Simulation summary

* tetragonal scheelite BiVO4 (I41/a), +2% uniaxial strain along [001], other dimensions held: r²SCAN+D3(BJ) (remark: without LO-TO splitting) highest Γ-point phonon frequency 823 cm⁻¹ [experiment: unstrained BiVO4 (monoclinic scheelite (clinobisvanite), C2/c): highest zone-centre phonon 826 cm⁻¹ (powder, Raman spectroscopy)]
* tetragonal Ag2 Mg1 Sn1 Te4 (I-4): HSE06 (remark: doubtful: it includes the strain energy of another functional's geometry) enthalpy of formation -0.44 eV atom⁻¹
* hexagonal O2 Rb1 Sc1 (P6_3/mmc): PBEsol lowest optical phonon frequency at Γ (imaginary shown as negative) 70.01 cm⁻¹, one-third of the trace of the high-frequency dielectric tensor 4.124, static refractive index n(0) averaged over directions 2.031, birefringence Δn (ne − no) -0.125
* monoclinic Sb1 Sc1 Se1 Te2 (C2/m): PET-MAD-S 1.6+D3(BJ) (machine-learned potential) bulk modulus K 27 GPa
* V3Mo5 (P4/mmm), -1.5% biaxial strain in the (001) plane: SevenNet-0 (machine-learned potential) lowest optical phonon frequency at Γ (imaginary shown as negative) 47.21 cm⁻¹
* tetragonal Cu2 In1 Mg3 (P4/mmm), +1.5% biaxial strain parallel to (001), zero out-of-plane strain: r2SCAN calculated bandgap 0.00 eV
* hexagonal As1 C2 Sn1 Ta4 (P-6m2): PBEsol (remark: without LO-TO splitting) highest Γ-point phonon frequency 661 cm⁻¹
* trigonal Al2 Mg2 S3 Te2 (P-3m1), 4.5 GPa: rVV10 atomic volume 22.5 Å^3/atom
* tetragonal Ag2 Ge1 Te4 Zn1 (I-42m): r²SCAN+SOC average DOS within approximately ±0.2 eV of the Fermi level 0.064 states/eV per atom
* Zr4N3 (R-3m): PBEsol (remark: doubtful: the cell is unstable against strain in DFT) single-crystal elastic constant C11 389.9 GPa, single-crystal elastic constant C12 121.7 GPa, single-crystal elastic constant C13 126.6 GPa, single-crystal elastic constant C33 369.1 GPa, single-crystal elastic constant C44 -120.0 GPa
* rhombohedral Mg2 Ti3 (R-3m), -0.8% (0001) biaxial strain: WC average DOS within approximately ±0.2 eV of the Fermi level 1.295 states/eV per atom, spin polarization near the Fermi level 1.59 %, largest single-site spin moment (m_max) 0.729 μB
* delta-gallium selenide (P6_3mc), +2% [11-20] uniaxial strain, lateral dimensions fixed: CHGNet 0.3.0+D3(BJ) (machine-learned potential) strain-induced change in total energy 2.012 meV atom⁻¹, σ_uniaxial (tensile > 0) 1.103 GPa
* Mg5Y (Cmmm), +2.4% shear strain between [001] and [100]: HSE06 lowest optical phonon frequency at Γ (imaginary shown as negative) 136.9 cm⁻¹
* trigonal Ga1 In2 N3 (P-3m1), 15 GPa: r2SCAN unit cell dimension a 3.127 Å, unit cell dimension c 7.694 Å, density ρ 8.703 g/cm3, average nearest-neighbor distance 2.191 Å, minimum first-shell distance around In 2.250 Å, largest In–ligand distance in the first coordination shell 2.265 Å
* Mg2HgO3 (I4/mmm): r2SCAN atomic volume 11.5 Å^3/atom
* tetragonal Ga1 P1 Ru2 (P4/mmm): rev-vdW-DF2 enthalpy of formation -0.36 eV atom⁻¹
* tetragonal Hf1 Ru1 Y4 (P4/mmm): LDA average DOS within approximately ±0.2 eV of the Fermi level 1.183 states/eV per atom
* rhombohedral Hg1 I4 Mg2 (R-3m): LDA enthalpy of formation -1.18 eV atom⁻¹
* orthorhombic Al1 Sc2 Si2 (Immm): WC average DOS within approximately ±0.2 eV of the Fermi level 0.512 states/eV per atom
* trigonal As2 Ca1 La1 Pd2 (P-3m1), +3.6% [11-20] uniaxial strain: PBEsol lowest optical phonon frequency at Γ (imaginary shown as negative) 57.58 cm⁻¹
* orthorhombic Al3 Cu1 Ti2 (Cmmm), keeping the Ti2PtAl3 lattice: r²SCAN+SOC average DOS within approximately ±0.2 eV of the Fermi level 0.502 states/eV per atom
* rhombohedral barium hexafluoroiridate(IV) (R-3m): v2-sregTM average DOS within approximately ±0.2 eV of the Fermi level 0.773 states/eV per atom, spin polarization near the Fermi level -99.34 %, largest single-site spin moment (m_max) 0.707 μB
* orthorhombic Mo1 Nb3 (Immm): LDA average DOS within approximately ±0.2 eV of the Fermi level 0.974 states/eV per atom, mean Fermi speed 4.746 10⁵ m/s
* I3F (Cmc21): sX-LDA atomic volume 34.2 Å^3/atom